Computed values

Cu2ZnSnS2Te2 (space group Fmm2), at 8 GPa | r2SCAN | lattice constant a: 7.780 Å | lattice constant b: 7.989 Å | lattice constant c: 11.16 Å | density: 6.038 g/cm³ | mean distance to the nearest neighbour: 2.333 Å | shortest distance from Zn to its first shell of neighbours: 2.296 Å
HfSiC2 (space group P63mc) | PBEsol | lattice constant a: 3.345 Å | lattice constant c: 10.72 Å | density: 7.375 g/cm³ | mean distance to the nearest neighbour: 1.945 Å
cubic BaF2 (space group Fm-3m) | HSE06 | lattice constant a: 6.207 Å | density: 4.869 g/cm³ | mean distance to the nearest neighbour: 2.688 Å | mean distance from Ba to its 8 nearest neighbours: 2.688 Å; vs experiment: a = 6.2 Å (cF12), density = 4.89 g/cm³ (printed as specific gravity)
Ca2Al2O5 (space group Ima2) | r2SCAN | lattice constant a: 14.37 Å | lattice constant b: 5.404 Å | lattice constant c: 5.228 Å | density: 3.502 g/cm³ | mean distance to the nearest neighbour: 1.922 Å | mean distance from Al to its 4 nearest neighbours: 1.826 Å; vs experiment: a = 14.469 Å (powder, Rietveld refinement, on the paper's own axes), density = 3.481 g/cm³ (X-ray density)
1T-niobium(IV) sulfide | r²SCAN+D3(BJ) | lattice constant a: 3.371 Å | lattice constant c: 5.892 Å | density: 4.496 g/cm³ | mean distance to the nearest neighbour: 2.473 Å | mean distance from S to its 3 nearest neighbours: 2.473 Å; vs experiment: NbS2 (P-3m1): a = 3.42, c = 5.938 Å (film, 293 K, synchrotron powder XRD); NbS2 (rhombohedral, R3m): density = 4.4 g/cm³ (298 K)
Ca2AuZn3 (space group #8) | r2SCAN | lattice constant a: 10.44 Å | lattice constant b: 4.546 Å | lattice constant c: 7.312 Å | density: 6.270 g/cm³ | mean distance to the nearest neighbour: 2.770 Å | β of the conventional cell: 133.7 °
In2AlGaB2N6 (space group #1) | r2SCAN | lattice constant a: 5.238 Å | lattice constant b: 5.302 Å | lattice constant c: 5.564 Å | density: 5.360 g/cm³ | mean distance to the nearest neighbour: 1.633 Å | shortest distance from Al to its first shell of neighbours: 1.829 Å
Ba3SiO (space group #74), at 3 GPa | r2SCAN | lattice constant a: 7.401 Å | lattice constant b: 10.51 Å | lattice constant c: 7.445 Å | density: 5.231 g/cm³ | mean distance to the nearest neighbour: 2.775 Å | shortest distance from O to its first shell of neighbours: 2.658 Å